Crystal & Space group & System & lab value & Functional & Remark & Result \\
\hline
MgYRu(010) slab & Cmcm, #63 & 4.5 Å film & - & DFT (PBE) & - & DOS near EF (about ±0.2 eV) 1.139 states/eV per atom \\
InBP2(11-20) slab & R3m, #160 & 7.4 Å film & - & WC & - & surface formation energy 0.27 J/m² \\
CoPtAl2 & P4/mmm, #123 & substitutional palladium impurity at the platinum site, 25% Pd & - & DFT (PBEsol) & - & DOS near EF (about ±0.4 eV) 0.448 states/eV per atom; spin polarization ratio near the Fermi energy 3.71 %; total magnetization of the cell 2.737 μB; largest atomic spin magnetic moment 0.716 μB \\
BaTiO3 & Pm, #6 & neutral titanium vacancy, 30-atom cell & - & DFT (r2SCAN) & doubtful & total magnetization of the cell 4.001 μB \\
ordered SnS0.5Te0.5 & R-3m, #166 & substitutional copper impurity at the tin site, 1 in 14 & - & PET-OMAD-S (machine-learned potential) & - & ΔE_sub 0.84 eV \\
Ta5Nb(100) slab & P2/m, #10 & 11.3 Å film & - & DFT (PBEsol) & - & work function 4.07 eV \\
rock-salt RbF(001) slab & Fm-3m, #225 & 17.2 Å film & - & DFT (PBE) & - & ionisation energy 5.68 eV \\
delafossite CuInO2 & R-3m & Ge substituting for In, 1 in 7 & - & MS2 & doubtful: it includes the strain energy of another functional's geometry & ΔE_sub 0.87 eV \\
ordered Sn0.5Si0.5O2(100) slab & P-421m, #113 & 4.5 Å film & - & PBEsol+D3(BJ) & - & electron affinity χ 5.24 eV \\
ordered Cd0.5Zn0.5Se & R3m, #160 & substitutional indium impurity at the cadmium site, 1 in 7 & - & DFT (PBE) & - & ΔE_sub 0.85 eV \\
Cd3HgSTeSe2 & Cm, #8 & - & - & PET-OMat-S+D3(BJ) (machine-learned potential) & - & isotropic aggregate VS 1.478 km s⁻¹; Debye temperature (elastic) 160.7 K \\
ordered PdGe0.25Si0.75 & Pm, #6 & - & - & DFT (PBE) & doubtful: the average over energy may be far from the value at the Fermi level itself, and can even change the other way & DOS near EF (about ±0.4 eV) 0.279 states/eV per atom \\
rock-salt InN & Fm-3m & (001) surface, 7.0 Å film & bulk InN (P63mc): band gap = 0.7 eV (photoluminescence) & DFT (PBE) & - & calculated band gap Eg 0.00 eV \\
FePtNi & P3m1 & (11-20) surface, 4.0 Å film & - & DFT (PBE) & - & surface formation energy 1.97 J/m² \\
rock-salt SnTe(001) slab & - & 6.3 Å film & - & DFT (PBEsol) & - & ionisation energy 3.88 eV \\
α-Zr(0001) slab & - & 12.9 Å film & Zr (α (hcp), P63/mmc): mean surface energy = 1.9 J/m² & DFT (r2SCAN) & doubtful: it includes the strain energy of another functional's geometry & surface formation energy 1.74 J/m² \\
ilmenite-type NiTiO3 & - & - & ordered moment = 2.3 μB (for Ni, neutron diffraction) & PBEsol+U & - & largest atomic spin magnetic moment 1.786 μB \\
In3As2Sb(100) slab & Imm2, #44 & 4.5 Å film & - & PET-OMAD-S (machine-learned potential) & - & surface formation energy 0.42 J/m² \\
Na3Ag3O2I2 & P-4m2, #115 & neutral oxygen self-interstitial, 30-atom cell & - & DFT (PBEsol) & - & displacement d_max of the most displaced host atom 0.495 Å \\
Mn2V2O7(110) slab & C2/m, #12 & 15.0 Å film & - & PBE+U & doubtful: it includes the strain energy of another functional's geometry & surface formation energy 0.43 J/m² \\
TiAl2GaO6 & R3 & - & - & LDA (VWN) & - & DOS near EF (about ±0.4 eV) 0.358 states/eV per atom; spin polarization ratio near the Fermi energy 94.85 %; largest atomic spin magnetic moment 0.755 μB \\
TaNbN2 & Pmma & Zr substituting for Nb, 1 in 8 & - & LAK & doubtful: it includes the strain energy of another functional's geometry & ΔE_sub -1.09 eV \\
Y2Ni2SiTe & R3m, #160 & - & - & revTPSS & - & calculated widest DOS gap near the Fermi level EF 0.324 eV; calculated HOMO-LUMO gap 0.324 eV \\
BC8 Ge(110) slab & - & 9.8 Å film, hydrogen-capped & - & rSCAN & - & ionisation energy 4.46 eV \\